(111)-oriented AuCu3-type YbSn₃ surface, t_film = 10.7 Å
functional: BEEF-vdW
work function φ: 3.97 eV

Ti3Ru2 (P4/mmm), (110) surface, 4.3 Å film
functional: HSE06
work function φ: 4.18 eV

(112̄0)-oriented SrSnO₃ surface (No. 167), t_film = 11.5 Å
functional: PBEsol
calculated band gap: 1.34 eV
experiment: bulk SrSnO3 (Pnma): optical gap 4.1 eV (roughly, an indirect gap, at an unstated temperature)

RuCu₈Al₃ (No. 156)
functional: HSEsol
electronic density of states near the Fermi level (within about 0.4 eV): 0.270 states/eV per atom